Computed values

## TiCd in P4/nmm
PET-OMat-S (machine-learned potential) results
volume: 19.3 Å³ per atom
expt.: volume 18.88 Å³/atom (diffraction)

## chromium(II) fluoride (CrF<sub>2</sub>) in P2<sub>1</sub>/c, under uniaxial strain of +0.75% in the [100] direction
r2SCAN results
volume: 13.0 Å³ per atom
expt.: unstrained CrF2 (P21/c): volume 12.96 Å³/atom (diffraction)

## NbWMoSi6 in Fmm2
r2SCAN results
volume: 13.8 Å³ per atom

## ZnCdC<sub>2</sub>O<sub>6</sub> in R-3
PBEsol results
E<sub>f</sub>: -1.46 eV/atom

## PZT 50/50 (Pb<sub>2</sub>ZrTiO<sub>6</sub>) in P4/mmm, initially P4/mmm
r2SCAN results
volume: 13.4 Å³ per atom

## Sr<sub>2</sub>TiNbO<sub>6</sub> in P4/mmm, biaxial ε<sub>∥</sub> = -0.8%, (110) plane
PET-OMat-S (machine-learned potential) results
volume: 12.9 Å³ per atom

## Sr<sub>5</sub>Fe<sub>2</sub>Cr<sub>3</sub>O<sub>14</sub> in P-3m1
PBE+U results
volume: 13.7 Å³ per atom

## CoNiCu<sub>2</sub> in Pmm2
EAM (force field) results
B<sub>0</sub>: 141 GPa